LDA run on MgSnNi2 (Fm-3m) finished: average volume per atom = 13.6 A^3/atom [experimental value: volume = 14.17 Å³/atom (diffraction)]
LMBJ run on CsRbNa2Cd2O4 (Cm) finished: CBM effective mass = 0.46 m_0
PET-OMat-S (machine-learned potential) run on TiCo4Ge3 (I4/mmm) finished: lowest optical phonon frequency at Γ (imaginary shown as negative) = 109.2 cm-1
HSE06 run on TaNb3As4 (C2) (remark: doubtful: it includes the strain energy of another functional's geometry) finished: excess enthalpy over a mechanical mixture of I41md NbAs and I41md TaAs = -1.720 meV atom⁻¹
PBEsol run on Sb3AlNAs3 (Cm) finished: lowest optical phonon frequency at Γ (imaginary shown as negative) = 27.64 cm-1
r2SCAN+rVV10 run on Ni2GeSi (Pmc21) finished: DOS near E_F (about ±0.2 eV) = 0.248 states/eV per atom
r²SCAN run on Si5Ge3Sn2 (R3m), at 4 GPa (remark: without LO-TO splitting) finished: highest phonon wavenumber at q = 0 (without LO–TO splitting) = 501 cm-1
HSE06 run on CdZn2In2O6 (R3m), -1.5% biaxial strain in the (11-20) plane finished: theoretical bandgap = 2.10 eV
r²SCAN run on In4SbAs3 (Pm-3m) finished: formation energy from the elements = -0.10 eV per atom
DD-RSH-CAM run on YSc2InN4 (I4/mmm), +2% uniaxial strain along [110] finished: theoretical bandgap = 1.72 eV
PBEsol on HSE06 bands with spin–orbit coupling run on chalcopyrite ZnGeP2 (I-42d) finished: orientation-averaged electron mobility at 300 K = 387.2 cm²/Vs, μ_n (⊥ c, T = 300 K) = 334.8 cm²/Vs, electron mobility parallel to c at 300 K = 492.2 cm²/Vs, μ_h (300 K, directional average) = 444.4 cm²/Vs, hole mobility in the ab plane at 300 K = 415.1 cm²/Vs, μ_h,c (300 K) = 502.9 cm²/Vs [experimental value: hole mobility = 20 cm²/(V s) (295 K), hole mobility = 20 cm²/(V s) (1e+13 carriers per cm³, p-type), hole mobility = 20 cm²/(V s) (chalcopyrite)]
r²SCAN run on Zr2Nb (Cmcm) finished: DOS near E_F (about ±0.4 eV) = 1.232 states/eV per atom, Drude plasma energy ħω_p averaged over directions = 4.132 eV, directionally averaged resistivity–mean free path product = 10.57 10⁻¹⁶ Ω m²
PBEsol+SOC run on Pd3In (Pm-3m) finished: DOS near E_F (about ±0.2 eV) = 0.825 states/eV per atom, ⟨v_F⟩ = 3.419 10⁵ m/s
SOGGA run on IrGaS (Pmn21) finished: transverse wave speed c_T in a polycrystalline solid = 2.992 km s⁻¹, Debye characteristic temperature from elastic data = 394.9 K
HSE06 run on La2AgCu (Amm2) finished: DOS near E_F (about ±0.2 eV) = 0.689 states/eV per atom, ⟨v_F⟩ = 3.052 10⁵ m/s, G_VRH = 12.50 GPa, VRH-averaged elastic modulus E = 34.43 GPa, ν (Hill average) = 0.377, aggregate compressional wave velocity V_P = 3.059 km s⁻¹
r2SCAN+SOC run on Mg4PtAgGe2 (P-6m2) finished: DOS near E_F (about ±0.2 eV) = 0.324 states/eV per atom
PBEsol run on Hf2InN (R-3m) finished: formation energy from the elements = -1.10 eV per atom
rVV10 run on V2SnPtS8 (P3m1) finished: average volume per atom = 19.9 A^3/atom
r²SCAN run on ZrSnGe2O8 (Imm2) (remark: doubtful) finished: lattice thermal conductivity (κ_xx + κ_yy + κ_zz)/3 at 300 K = 6.638 W m-1 K-1, Tr(κ_L)/3 at 300 K with zero isotopic mass variance = 6.701 W m-1 K-1
PBEsol run on Ti2SnN (R3m) finished: average volume per atom = 14.0 A^3/atom
mBEEF run on RuBiSe (P21/c) (remark: doubtful: it includes the strain energy of another functional's geometry) finished: formation energy from the elements = -0.25 eV per atom
HSE06+BSE run on Fr3YF6 (I4/m) finished: n(589 nm) with excitonic effects = 1.581
HSEsol run on GaIn3As4 (P2/m), at 3 GPa finished: theoretical bandgap = 0.00 eV [experimental value: GaIn3As4 (alloy, F-43m) at ambient pressure: band gap = 0.57 eV (13 K, photoluminescence)]
PET-MAD-S 1.6 (machine-learned potential) run on NaCl-type CdSe finished: average volume per atom = 22.9 A^3/atom [experimental value: CdSe (P63mc): volume = 28.05 Å³/atom (diffraction)]
HSE06 run on K2ThSb2 (P-3m1) finished: lowest optical phonon frequency at Γ (imaginary shown as negative) = 79.15 cm-1
HSE06 run on fergusonite LuNbO4, -1% biaxial strain in the (001) plane finished: unit cell dimension a = 6.917 Å, b lattice parameter = 10.75 Å, c = 5.035 Å, ρ = 7.814 g/cm³, average nearest-neighbor distance = 1.937 Å, minimum first-shell distance around O = 1.839 Å [experimental value: LuNbO4 (C2/c): a = 6.981, b = 10.827, c = 5.041 Å (single crystal, single-crystal X-ray diffraction, on the paper's own axes)]
HSE03 run on InAlBP3 (Pmn21) finished: theoretical lowest direct band-gap energy E_dir = 1.037 eV
TM run on NbPt (Pmma) finished: average volume per atom = 16.0 A^3/atom
PBEsol run on Zn2Sn2SeTe3 (R3m) finished: formation energy from the elements = -0.26 eV per atom
LDA run on MgHgZn2S4 (R3m) finished: formation energy from the elements = -0.86 eV per atom
r2SCAN+SOC run on HfTiRuZn (I4/mmm) finished: average volume per atom = 16.1 A^3/atom
LDA run on ZnIn3PTe3Se (P1) (remark: doubtful: it includes the strain energy of another functional's geometry) finished: formation energy from the elements = -0.35 eV per atom